Calculated properties

Br2CaO2Pb2 (No. 12) by r2SCAN+rVV10 => 11 component of the elastic stiffness tensor in Voigt notation 82.1 GPa, 12 component of the elastic stiffness tensor in Voigt notation 25.5 GPa, 13 component of the elastic stiffness tensor in Voigt notation 12.1 GPa, 22 component of the elastic stiffness tensor in Voigt notation 65.7 GPa, 23 component of the elastic stiffness tensor in Voigt notation 19.3 GPa, 33 component of the elastic stiffness tensor in Voigt notation 38.9 GPa
AgNi4Sc (No. 216) by DFT (r2SCAN) => 11 component of the elastic stiffness tensor in Voigt notation 261 GPa, 12 component of the elastic stiffness tensor in Voigt notation 119 GPa, 44 component of the elastic stiffness tensor in Voigt notation 89.9 GPa
CuHfTi (No. 123) by DFT (r2SCAN) => CIELAB lightness L* 82, CIE a* 0.00, CIE 1976 b* coordinate 0.00, chroma C* 1
C36H20F4N10O8 (P-1) by r2SCAN+rVV10 => energy above hull (E_hull) 489 meV atom⁻¹, cohesive energy 5.17 eV atom⁻¹, mass density 1.64 g/cm3
La2NiO6Ru (No. 148) by r2SCAN+U => energy above hull (E_hull) 10 meV atom⁻¹, mass density 7.25 g/cm3
Sc6RuAs2 (P-62m) by DFT (r2SCAN) => interband contribution to ε2 at 0.5 eV 58, interband contribution to ε2 at 0.75 eV 43, interband contribution to ε2 at 1 eV 28, interband contribution to ε2 at 1.25 eV 26, interband contribution to ε2 at 1.5 eV 23, interband contribution to ε2 at 2 eV 10
Ge2Hf3Ru3Si (No. 189) by DFT (r2SCAN) => number of electrons in occupied 4p states per Ge atom 3.1, centroid of the occupied Ge 4p PDOS (EF = 0) -3.83 eV, number of electrons in occupied 3p states per Si atom 2.7, centroid of the occupied Si 3p PDOS (EF = 0) -4.50 eV
Rb2BaPu2O7 (I4/mmm) by DFT (r2SCAN) => volume per atom 18 Å3/atom
Bi11Sb (Cm) by r2SCAN+rVV10 => number of electrons in occupied 6s states per Bi atom 1.9, centroid of the occupied Bi 6s PDOS (EF = 0) -10.93 eV, number of electrons in occupied 6p states per Bi atom 3.1, centroid of the occupied Bi 6p PDOS (EF = 0) -2.69 eV, number of electrons in occupied 5s states per Sb atom 1.8, centroid of the occupied Sb 5s PDOS (EF = 0) -9.15 eV
CuPbTb (No. 186) by DFT (r2SCAN) => Vzz(Cu) -0.04 ×10²¹ V/m², Vzz(Pb) 15.9 ×10²¹ V/m², Pb quadrupolar asymmetry parameter ηQ 0.00
Mn2NbP12 (No. 15) by DFT (r2SCAN) => average QTAIM charge of Nb 1.47 e, average QTAIM charge of Mn 0.55 e, average QTAIM charge of P -0.21 e
Mo2O8ScTl (No. 164) by DFT (r2SCAN) => r2SCAN-calculated gap in the absence of spin-orbit effects 3.93 eV
F6HIrK (No. 1) by DFT (r2SCAN) => average QTAIM charge of K 0.93 e, average QTAIM charge of Ir 2.16 e, average QTAIM charge of H 0.74 e, average QTAIM charge of F -0.64 e
BaYSn3 (Cmcm) by DFT (r2SCAN) => first-neighbor distance r(Sn–Sn) 2.81 Å, shortest Y–Sn bond length 3.09 Å, shortest Ba–Sn bond length 3.63 Å
Ag2Br4Pt (No. 64) by r2SCAN+rVV10 => average QTAIM charge of Ag 0.52 e, average QTAIM charge of Pt 0.34 e, average QTAIM charge of Br -0.35 e
Ag3Ca6Si5 (No. 8) by DFT (r2SCAN) => 44 component of the elastic stiffness tensor in Voigt notation 38.0 GPa, 55 component of the elastic stiffness tensor in Voigt notation 38.2 GPa, 66 component of the elastic stiffness tensor in Voigt notation 28.3 GPa, 15 component of the elastic stiffness tensor in Voigt notation 0.1 GPa, 25 component of the elastic stiffness tensor in Voigt notation 6.8 GPa, 35 component of the elastic stiffness tensor in Voigt notation -1.7 GPa
PdRh2Sn2 (No. 127), 119Sn Mössbauer spectrum by DFT (r2SCAN) => Sn Mössbauer shift δ (w.r.t. CaSnO3 or SnO2) 1.43 mm/s, nuclear quadrupole splitting of Sn 0.96 mm/s, Vzz(Sn) -10.7 ×10²¹ V/m², Sn quadrupolar asymmetry parameter ηQ 0.73
CoIr9Nb2 (No. 123) by DFT (r2SCAN) => Fermi-level DOS including spin-orbit effects 0.63 per eV per atom, spin-orbit-corrected cohesive energy E_coh 6.65 eV atom⁻¹
Mg6RhCu2 (P-3m1) by DFT (r2SCAN) => ħω_p 6.46 eV, RMS Fermi velocity 8.85 ×10⁵ m/s, figure of merit ρ0λ 10.7 ×10⁻¹⁶ Ω m², ωp,min 6.07 eV, plasma frequency along the direction where it is highest 6.65 eV, ρ0λ along the best axis 10.2 ×10⁻¹⁶ Ω m²
Tl3Sr2PaSe6 (C2/m) by r2SCAN+rVV10 => b-axis electron effective mass 38 m_0, effective mass mn* for electrons 4° away from the a axis 44 m_0
Br5CdKSn (No. 15) by r2SCAN+rVV10 => shortest Cd–Br bond length 2.59 Å, shortest Sn–Br bond length 2.87 Å, shortest K–Br bond length 3.24 Å
MnO2 (No. 166) by r2SCAN+U+rVV10 => volume per atom 10 Å3/atom [lab value: MnO2 (P42/mnm): volume 9.21 Å³/atom (diffraction)]
calcium-ferrite-type CaCr2O4 by hybrid DFT (HSE06) => maximum absolute site-projected moment within Cr spheres 2.45 μ_B [lab value: ordered moment 2.88 μB (for Cr, 1.5 K, neutron powder diffraction)]
VNi6Pd (P4/mmm) by DFT (r2SCAN) => CIELAB lightness L* 88, CIE a* -1, CIE 1976 b* coordinate 1, chroma C* 2